Si4Ge3Sn (space group Pm), -2% biaxial strain in the (001) plane | GGA-PBEsol | atomic volume: 21.9 Å^3/atom
HfTa3C4 (space group Pmmm) | optB88-vdW | atomic volume: 11.4 Å^3/atom
Pb2Al2La (space group P-3m1) | TPSS | atomic volume: 28.5 Å^3/atom
NbWO4 (space group Cmmm) | GGA-PBE | atomic volume: 11.6 Å^3/atom
TaMo2VC4 (space group R3m), -3% biaxial strain in the (10-10) plane | GGA-PBE | atomic volume: 9.9 Å^3/atom
B2 AlNi (space group Pm-3m) | GGA-PBEsol | atomic volume: 11.7 Å^3/atom [observed: volume = 11.96 Å³/atom (diffraction)]
AlGa2YN4 (space group Pm), +1.6% uniaxial strain along [100] | GGA-PBEsol | atomic volume: 12.6 Å^3/atom
Nb2ZrHfN4 (space group P2/m), +0.8% biaxial strain in the (001) plane | GGA-PBEsol | atomic volume: 11.1 Å^3/atom
TaSTe (space group F-43m) | PET-MAD-S 1.6 (machine-learned potential) | atomic volume: 24.6 Å^3/atom
MoSe2 (space group Pa-3), at 1.5 GPa | rev-vdW-DF2 | atomic volume: 20.1 Å^3/atom
Zn2SO4 (space group P2/c), +1.5% biaxial strain in the (001) plane | PBE+D3(BJ) | atomic volume: 14.4 Å^3/atom
InSb | PET-OMAD-S (machine-learned potential) | atomic volume: 34.6 Å^3/atom [observed: volume = 33.85 Å³/atom (diffraction)]
β-MoSi2 (space group P6222), +2% biaxial strain in the (0001) plane | GGA-PBE | atomic volume: 14.0 Å^3/atom [observed: unstrained MoSi2 (I4/mmm): volume = 13.42 Å³/atom (diffraction)]
hcp Al | PBE+D3(BJ) | atomic volume: 15.9 Å^3/atom [observed: Al (Fm-3m): volume = 16.60 Å³/atom (diffraction)]
Zr2CaSrO6 (space group Imm2) | SevenNet-0+D3(BJ) (machine-learned potential) | atomic volume: 13.7 Å^3/atom
Al3ScC3 (space group P63/mmc) | DFT-LDA | atomic volume: 11.1 Å^3/atom [observed: volume = 11.68 Å³/atom (diffraction)]
B6P (space group R-3m) | PBE+D3 | atomic volume: 8.9 Å^3/atom
Mo2VBa4O12 (space group C2/m) | PBE+U | atomic volume: 14.2 Å^3/atom
MgInAlO4 (space group R3m), +1.5% uniaxial strain along [0001] | SevenNet-l3i5 (machine-learned potential) | atomic volume: 11.6 Å^3/atom
WMoTe4 (space group Pm) | PBE+D3(BJ) | atomic volume: 24.5 Å^3/atom
MoK2Cl6 (space group Fm-3m) | MACE-MPA-0 (machine-learned potential) | atomic volume: 29.2 Å^3/atom [observed: volume = 26.55 Å³/atom (diffraction)]
Pt2GeSi (space group P4/mmm) | GGA-PBEsol | atomic volume: 14.8 Å^3/atom
Cd3SSe2 (space group Immm) | PET-MAD-S 1.6 (machine-learned potential) | atomic volume: 22.0 Å^3/atom
MgGeO3 (space group R32), -1.2% biaxial strain in the (0001) plane | SevenNet-l3i5 (machine-learned potential) | atomic volume: 9.9 Å^3/atom [observed: unstrained MgGeO3 (C2/c): volume = 10.88 Å³/atom (293 K, diffraction)]
Ba2SmCu3O7 (space group Pmmm), +2.4% biaxial strain in the (001) plane | MACE-MPA-0 (machine-learned potential) | atomic volume: 14.4 Å^3/atom [observed: unstrained Ba2SmCu3O7 (Pmmm): volume = 13.57 Å³/atom (diffraction)]
GaAs, -0.8% biaxial strain in the (001) plane | PW91 | atomic volume: 23.9 Å^3/atom [observed: unstrained GaAs (F-43m): volume = 22.59 Å³/atom (diffraction)]
TiZr3O8 (space group Amm2), at 4 GPa | r2SCAN meta-GGA | atomic volume: 10.8 Å^3/atom
L12 Fe3Ga (space group Pm-3m), spins alternating (111) planes | GGA-PBEsol | atomic volume: 11.5 Å^3/atom [observed: Fe3Ga (Pm-3m): volume = 12.45 Å³/atom (diffraction)]
GaIn2LuO6 (space group R3) | r2SCAN meta-GGA | atomic volume: 12.1 Å^3/atom
Co3InN (space group Pm-3m), -1% uniaxial strain along [111] | GGA-PBE | atomic volume: 11.4 Å^3/atom
half-Heusler NiMnSb (space group F-43m) | GGA-PBE | atomic volume: 17.1 Å^3/atom [observed: volume = 17.16 Å³/atom (diffraction)]
ZnMg2O3 (space group C2/m), -3% biaxial strain in the (010) plane | GGA-PBE | atomic volume: 9.4 Å^3/atom